Simulation summary

hexagonal WC (space group P-6m2) by DFT-r2SCAN → unit cell dimension a 2.912 angstrom, unit cell dimension c 2.837 angstrom, density 15.61 g/cc, ⟨d<sub>NN</sub>⟩ 2.200 angstrom, shortest W–neighbor distance in the first coordination shell 2.200 angstrom, longest W–neighbour distance in the first coordination sphere 2.200 angstrom; vs experiment: a = 2.894, c = 2.83 Å (hexagonal), density = 15.63 g/cm³ (given as specific gravity)
CuPt-ordered InGaSb2 (space group R3m) by DFT-PBE → unit cell dimension a 4.545 angstrom, unit cell dimension c 22.31 angstrom, density 5.342 g/cc, ⟨d<sub>NN</sub>⟩ 2.740 angstrom
V<sub>2</sub>HgP<sub>4</sub>O<sub>14</sub> (space group P-1, #2) by DFT-r2SCAN → unit cell dimension a 4.836 angstrom, b lattice parameter 6.935 angstrom, unit cell dimension c 8.052 angstrom, density 4.182 g/cc, ⟨d<sub>NN</sub>⟩ 1.589 angstrom, shortest V–neighbor distance in the first coordination shell 1.935 angstrom; vs experiment: a = 4.848, b = 6.892, c = 8.077 Å (single crystal, single-crystal X-ray diffraction, on the paper's own axes)
GaBP<sub>2</sub> (space group P3m1, #156), (0001)-plane biaxial strain: -1.6% by DFT-PBEsol → unit cell dimension a 3.432 angstrom, unit cell dimension c 5.933 angstrom, density 3.909 g/cc, ⟨d<sub>NN</sub>⟩ 2.062 angstrom, shortest P–neighbor distance in the first coordination shell 1.971 angstrom, longest P–neighbour distance in the first coordination sphere 2.328 angstrom
Sn3GeSi2N8 (space group Pm), +0.5% biaxial strain in the (100) plane by DFT-PBE → unit cell dimension a 8.322 angstrom, b lattice parameter 3.223 angstrom, unit cell dimension c 8.435 angstrom, density 5.027 g/cc, ⟨d<sub>NN</sub>⟩ 1.855 angstrom, shortest Sn–neighbor distance in the first coordination shell 1.988 angstrom
MgZnO2 (space group Cm), +3% biaxial strain in the (001) plane by DFT-PBEsol → unit cell dimension a 12.06 angstrom, b lattice parameter 3.368 angstrom, unit cell dimension c 5.498 angstrom, density 4.159 g/cc, ⟨d<sub>NN</sub>⟩ 1.985 angstrom, shortest O–neighbor distance in the first coordination shell 1.977 angstrom
Co<sub>4</sub>Sc<sub>3</sub>Ge<sub>4</sub> (space group Immm, #71) by DFT-PBE → unit cell dimension a 3.869 angstrom, b lattice parameter 6.661 angstrom, unit cell dimension c 12.84 angstrom
YScAl2N4 (space group Pmm2) by DFT-PBEsol → unit cell dimension a 3.058 angstrom, b lattice parameter 4.542 angstrom, unit cell dimension c 6.141 angstrom, density 4.747 g/cc, ⟨d<sub>NN</sub>⟩ 2.099 angstrom, shortest N–neighbor distance in the first coordination shell 2.020 angstrom
TaNBr (space group Cmmm, #65), 16 GPa by DFT-PBE → unit cell dimension a 6.613 angstrom, b lattice parameter 9.277 angstrom, unit cell dimension c 3.101 angstrom, density 9.597 g/cc, ⟨d<sub>NN</sub>⟩ 2.188 angstrom, shortest Ta–neighbor distance in the first coordination shell 1.977 angstrom
AgRbI<sub>2</sub> (space group P-3m1, #164), 3 GPa by DFT-PBEsol → unit cell dimension a 4.348 angstrom, unit cell dimension c 7.834 angstrom, density 5.790 g/cc, ⟨d<sub>NN</sub>⟩ 3.079 angstrom, shortest Rb–neighbor distance in the first coordination shell 3.438 angstrom, longest Rb–neighbour distance in the first coordination sphere 3.917 angstrom
Zr<sub>3</sub>HfO<sub>8</sub> (space group I-42m, #121), (001)-plane biaxial strain: +1.5% by DFT-PBE → unit cell dimension a 5.191 angstrom, unit cell dimension c 10.48 angstrom, density 6.820 g/cc, ⟨d<sub>NN</sub>⟩ 2.089 angstrom, strain perpendicular to the (001) plane -0.573 %
Ta2WCo9 (space group R3m), -0.75% uniaxial strain along [11-20] by DFT-PBEsol → unit cell dimension a 5.069 angstrom, unit cell dimension c 18.45 angstrom, density 13.12 g/cc, ⟨d<sub>NN</sub>⟩ 2.443 angstrom, shortest W–neighbor distance in the first coordination shell 2.502 angstrom, longest W–neighbour distance in the first coordination sphere 2.545 angstrom
TiSiN2O (space group Cc), +0.5% uniaxial strain along [001] by DFT-PBEsol → unit cell dimension a 9.534 angstrom, b lattice parameter 5.794 angstrom, unit cell dimension c 5.111 angstrom, density 2.822 g/cc, ⟨d<sub>NN</sub>⟩ 1.710 angstrom, shortest Ti–neighbor distance in the first coordination shell 1.809 angstrom
In3GaAlSb5 (space group Cm) by DFT-PBE → unit cell dimension a 15.17 angstrom, b lattice parameter 4.571 angstrom, unit cell dimension c 11.21 angstrom, density 5.155 g/cc, ⟨d<sub>NN</sub>⟩ 2.748 angstrom, lattice angle β of the conventional cell 119.5 degrees
FePtBO<sub>4</sub> (space group Pnma, #62) by PBE+U → unit cell dimension a 7.128 angstrom, b lattice parameter 6.302 angstrom, unit cell dimension c 8.386 angstrom
In3GaN4 (space group Pm), +1% biaxial strain in the (001) plane by DFT-PBE → unit cell dimension a 5.719 angstrom, b lattice parameter 3.520 angstrom, unit cell dimension c 6.020 angstrom, density 6.443 g/cc, ⟨d<sub>NN</sub>⟩ 2.085 angstrom, shortest Ga–neighbor distance in the first coordination shell 1.985 angstrom